When MoW$_{2}$Nb (Cmm2) is calculated with DFT-PBEsol, the V/N is 16.0 Å³/atom.
As measured, NiO (Fm-3m) has a volume of 9.12 Å³/atom (diffraction). When NiO (Cmcm) is calculated with MACE-MPA-0 (machine-learned potential), the V/N is 9.4 Å³/atom.
We ran DFT-PBEsol on Pb$_{4}$S$_{3}$Se (Pmmm) (-1.2% biaxial strain in the (001) plane) and found that its V/N is 26.0 Å³/atom.
When unstrained LaMg (Pm-3m) is measured, the volume is 31.05 Å³/atom (diffraction). When B2 LaMg (Pm-3m) (-1% biaxial strain in the (001) plane) is calculated with PBE+D3(BJ), the V/N is 29.4 Å³/atom.
We ran DFT-PBE on Ta4O5S5 (P-1) and found that its V/N is 23.9 Å³/atom.
When Ge2BiSb3Se8 (Cm) is calculated with vdW-DF2, the V/N is 31.7 Å³/atom.
When GeBi$_{2}$Sb$_{2}$Te$_{7}$ (P-3m1) (+2% biaxial strain in the (0001) plane) is calculated with DFT (LDA), the V/N is 31.7 Å³/atom.
When AlB$_{3}$N$_{4}$ (Imm2) (at 0.5 GPa) is calculated with PBE+D3(BJ), the V/N is 10.1 Å³/atom.
We ran PET-OMAD-S (machine-learned potential) on Ga$_{3}$AsSb$_{2}$ (P3m1) and found that its V/N is 26.6 Å³/atom.
When Al$_{5}$Ni (P4/mmm) is calculated with MACE-MPA-0 (machine-learned potential), the V/N is 15.0 Å³/atom.
When Ga4TeSe2S (R3m) (-1.2% biaxial strain in the (0001) plane) is calculated with PBE+D3(BJ), the V/N is 24.6 Å³/atom.
We ran PET-OMat-S (machine-learned potential) on TaZrSiGe (Pmm2) and found that its V/N is 17.7 Å³/atom.
Experimentally, unstrained SiC (P63mc) has a volume of 10.34 Å³/atom (diffraction). When wurtzite SiC (-1.2% biaxial strain in the (10-10) plane) is calculated with DFT-PBEsol, the V/N is 10.2 Å³/atom.
When SnCoMgO$_{4}$ (Pnma) is calculated with PBE+U, the V/N is 12.2 Å³/atom.
When Pb$_{4}$GeSeTe$_{4}$ (R3m) (-0.8% biaxial strain in the (0001) plane) is calculated with GFN1-xTB (tight binding), the V/N is 28.6 Å³/atom.
When Ni$_{3}$Co$_{2}$Fe$_{2}$ (I4mm) is calculated with PET-OMat-S (machine-learned potential), the V/N is 11.0 Å³/atom.
We ran DFT-PBE on NbTaN$_{2}$ (C2/m) (at 3 GPa) and found that its V/N is 10.7 Å³/atom.
We ran PET-OMat-S (machine-learned potential) on AuIn$_{3}$ (Fm-3m) and found that its V/N is 25.1 Å³/atom.
We ran DFT (r2SCAN) on cubic perovskite CdCsF3 (Pm-3m) and found that its V/N is 17.8 Å³/atom.
As measured, unstrained SnTe (Fm-3m) has a volume of 31.11 Å³/atom (diffraction). We ran MACE-MPA-0 (machine-learned potential) on cubic SnTe (-2% biaxial strain in the (001) plane) and found that its V/N is 31.5 Å³/atom.
We ran DFT (LDA) on Sn$_{2}$Ge$_{5}$Si (Ama2) and found that its V/N is 24.9 Å³/atom.
When AlGaP$_{2}$ (Cm) (+1.2% uniaxial strain along [010]) is calculated with DFT-PBEsol, the V/N is 20.5 Å³/atom.
When Sn$_{3}$Ge$_{3}$N$_{8}$ (R3) is calculated with DFT-PBE, the V/N is 13.5 Å³/atom.
We ran PBE+D3(BJ) on Mo$_{4}$S$_{2}$Se$_{3}$Te$_{3}$ (Pm) and found that its V/N is 20.9 Å³/atom.